{"compound": "In4(P2S6)3", "space_group": "P21/c", "method": "revPBE+D3", "theoretical least direct gap [eV]": 1.76}
{"compound": "CuFeSe2", "space_group": "P-42m", "method": "optB86b-vdW", "theoretical least direct gap [eV]": 0.51}
{"compound": "ZnSO4·7H2O", "space_group": "P212121", "method": "B3LYP", "theoretical least direct gap [eV]": 6.75}
{"compound": "Bi2ZnB2O7", "space_group": "Pba2", "system": "structure relaxed at the r²SCAN level", "method": "r2SCANh", "theoretical least direct gap [eV]": 3.86}
{"compound": "KH3Se2O6", "space_group": "Pbcn", "method": "HSE", "theoretical least direct gap [eV]": 6.44, "lab value": "optical gap = 4.9 eV (single crystal, 298 K, approximate value, optical absorption edge)"}
{"compound": "rhombohedral perovskite CsGeCl3", "system": "cell and ions relaxed in r2SCAN+rVV10", "method": "LAK", "theoretical least direct gap [eV]": 2.15}
{"compound": "rhombohedral perovskite CsGeI3", "system": "cell and ions relaxed in r2SCAN+rVV10", "method": "DD-RSH-CAM with spin-orbit coupling", "theoretical least direct gap [eV]": 1.23, "lab value": "band gap = 1.63 eV"}
{"compound": "Na2Ta4O11", "space_group": "R-3c", "system": "on the r2SCAN structure", "method": "LC-ωPBE", "theoretical least direct gap [eV]": 10.68, "lab value": "smallest direct gap = 4.5 eV (powder, UV-vis diffuse reflectance)"}
{"compound": "Tl4CdI6", "space_group": "P4/mnc", "system": "cell and ions relaxed in r2SCAN+rVV10", "method": "HSE", "theoretical least direct gap [eV]": 2.61, "lab value": "optical gap = 2.8 eV (at an unstated temperature)"}
{"compound": "α-Cd3P2", "space_group": "P42/nmc", "system": "structure relaxed at the r²SCAN level", "method": "CAM-B3LYP", "theoretical least direct gap [eV]": 2.94, "lab value": "band gap = 0.5 eV (bulk)"}
{"compound": "LBO (LiB3O5)", "space_group": "Pna21", "system": "structure relaxed at the r²SCAN level", "method": "QSGW", "theoretical least direct gap [eV]": 11.60, "lab value": "band gap = 7.78 eV (298 K, direct)"}
{"compound": "downeyite (SeO2)", "method": "PBE0", "theoretical least direct gap [eV]": 6.36}
{"compound": "LiGaS2", "space_group": "Pna21", "system": "structure relaxed at the r²SCAN level", "method": "evGW0", "theoretical least direct gap [eV]": 5.13, "lab value": "band gap = 4.15 eV (orthorhombic Pna21, single crystal, optical absorption)"}
{"compound": "Rb2In2(Te4O10)(TeO3)2", "space_group": "P-1", "method": "revTPSS", "theoretical least direct gap [eV]": 3.19}
{"compound": "marcasite-type OsSb2", "system": "structure relaxed at the r²SCAN level", "method": "r2SCANh", "theoretical least direct gap [eV]": 1.46}
{"compound": "beta-MgMoO4", "method": "B3LYP", "theoretical least direct gap [eV]": 5.62, "lab value": "band gap = 4.97 eV (single crystal, optical absorption edge)"}
{"compound": "Sm2Ti2O5S2", "space_group": "I4/mmm", "system": "structure relaxed at the r²SCAN level", "method": "r2SCAN0", "remark": "4f levels left out", "theoretical least direct gap [eV]": 2.92, "lab value": "band gap = 2.0 eV (approximate value)"}
{"compound": "alpha-MnS", "method": "vdW-DF2", "theoretical least direct gap [eV]": 1.19}
{"compound": "stannite-type Cu2CoSnS4", "system": "structure relaxed at the r²SCAN level", "method": "mBJ", "theoretical least direct gap [eV]": 0.97}
{"compound": "monoclinic TlGaSe2", "space_group": "C2/c", "method": "r2SCAN+D4", "theoretical least direct gap [eV]": 1.89}
{"compound": "trigonal SbI3", "system": "cell and ions relaxed in r2SCAN+rVV10", "method": "B3LYP", "remark": "it relaxed far from the starting structure", "theoretical least direct gap [eV]": 3.03, "lab value": "band gap = 2.3 eV"}
{"compound": "pyromorphite (Pb5(PO4)3Cl)", "method": "r2SCANh", "theoretical least direct gap [eV]": 4.78}
{"compound": "sulvanite Cu3VS4", "method": "PBE+D3", "theoretical least direct gap [eV]": 1.41}
{"compound": "cotunnite-type SrH2", "space_group": "Pnma", "method": "PBE0", "theoretical least direct gap [eV]": 5.64}